| crystal | space group | case | measured | theory | remark | calculated energy gap [eV] |
|---|---|---|---|---|---|---|
| Mn2BaSb2 | #139 | +3% uniaxial strain along [100] | unstrained Mn2BaSb2 (tetragonal ThCr2Si2-type, I4/mmm): band gap = 0.41 eV (four-probe electrical resistivity) | hybrid DFT (HSE06) | not the ground state | 0.00 |